| Crystal | Space group | System | Method | Remark | Result | experimental value |
|---|---|---|---|---|---|---|
| Ag1 Au1 Zn2 | Fm-3m, cubic | (110) face, 6.6 Å film | PBEsol | - | electronic density of states near the Fermi level (within about 0.2 eV) 0.367 states/eV per atom | - |
| indium oxide | Pbcn, orthorhombic | (010) face, 5.5 Å film | PBE0@PBE | - | ionization potential 7.95 eV | In2O3 (Ia-3): ionisation energy = 8.15 eV |
| Co1 Ir1 | R-3m, rhombohedral | (11-20) face, 5.3 Å film | PBE | not the ground state | surface energy γ 2.60 J/m^2 | - |
| S2 Sb2 Sn1 Te2 | R3m, rhombohedral | two-dimensional structure, 2 layers | rev-vdW-DF2 | - | ⟨d<sub>NN</sub>⟩ 2.889 angstrom; thickness between the outermost atoms 23.45 angstrom; mean spacing of neighbouring layers 13.20 angstrom | - |
| Au2O3 | Fdd2 | (010) surface, 9.6 Å film | HSE06@PBE | - | ionization potential 7.48 eV | - |
| fluorite-type SrCl2 | Fm-3m | (111) surface, 4.0 Å film | PBEsol | - | electron affinity (EA) 2.14 eV | - |
| Mg6S3SeTe2 | Pmm2 | neutral S-on-Te antisite (site 2 of 2), 24-atom cell, from the pure elements | PBEsol | - | formation energy -1.17 eV | - |
| 1T-tantalum disulfide | P-3m1, trigonal | two-dimensional structure, 1 layer | r2SCAN+D3(BJ) | - | ⟨d<sub>NN</sub>⟩ 2.468 angstrom; thickness between the outermost atoms 3.035 angstrom; a-axis length 3.372 angstrom | - |
| GeSb2S2Te2 | R3m | sheet, 1 layer | rSCAN | doubtful | ionization potential 4.46 eV | - |
| zirconium diselenide | P6<sub>3</sub>/mmc, hexagonal | two-dimensional structure, 3 layers | PBE+D3(BJ) | - | computed min. direct gap 0.819 eV | bulk ZrSe2 (P-3m1): smallest direct gap = 1.61 eV |
| Al1 Ga1 In2 O6 | P-6m2, hexagonal | neutral O vacancy (VO) (next to 3 Al), 30-atom cell, from the pure elements | MACE-MPA-0 (machine-learned potential) | - | formation energy 6.14 eV | - |
| Ga1 In1 N2 | R3m, rhombohedral | neutral O interstitial (O<sub>i</sub>), 28-atom cell | HSE06@PBE | - | computed largest spacing between adjacent energy levels near the Fermi level 1.497 eV; computed energy gap between occupied and unoccupied states 1.497 eV | In0.5Ga0.5N (alloy, wurtzite, P63mc): band gap = 1.75 eV (film, 295 K, optical absorption) |
| Li2GaAlO4 | C2/m | - | HSE06@PBE | - | computed min. direct gap 6.885 eV | - |
| Ga1 In3 P1 Sb3 | Pmm2, orthorhombic | neutral Sb vacancy (VSb) (site 2 of 3), 32-atom cell | PBEsol | - | computed energy gap between occupied and unoccupied states 0.000 eV | - |
| Al2 Ga1 Ti3 | P2/m, monoclinic | (001) face, 13.9 Å film | MACE-MPA-0 (machine-learned potential) | - | surface energy γ 1.58 J/m^2 | - |
| zirconium molybdate | - | Nb substitutional on Mo (NbMo) in a sheet, 25% Nb | PBEsol | doubtful | electron affinity (EA) 8.33 eV | - |
| Ba3ZrTi2O9 | Amm2 | neutral Ba vacancy (site 1 of 2), 30-atom cell | r2SCAN | - | mean outward displacement of first-shell atoms from the defect site 0.057 angstrom; largest displacement of a host atom 0.114 angstrom | - |
| Nb1 O8 Sc1 Ta1 Y1 | P2, monoclinic | - | PBEsol | - | atomic volume 12.0 Å³ per atom | - |
| B20 manganese monosilicide | P2<sub>1</sub>3, cubic | - | LDA | - | enthalpy of formation -0.55 eV atom⁻¹ | formation enthalpy = -14.48 kcal/mol (298 K) |
| B2Te5 | I4/m | - | revPBE | - | computed E<sub>gap</sub> 0.84 eV | - |
| Ti2Ga | P63/mmc | Zn substituting for Ga, 1 in 12 | r2SCAN | - | electronic density of states near the Fermi level (within about 0.4 eV) 1.003 states/eV per atom | - |
| Cd1 Hg1 Te3 Zn1 | P3m1, trigonal | (11-20) face, 6.7 Å film | PBE+D3(BJ) | - | ionization potential 5.05 eV | - |
| MgAl2S2Se2 | R-3m | In substituting for Mg, under -2.4% of biaxial strain in the (0001) plane (on the ordered crystal's own axes), 1 in 4 | PBE+D3 | doubtful | M<sub>tot</sub> per cell 0.378 μ_B; maximum atom-resolved spin moment 0.117 μ_B | - |
| Zn2SiO4 | I-42d | Ga substituting for Si, 1 in 4 | MACE-MPA-0 (machine-learned potential) | - | substitutional energy 4.14 eV | - |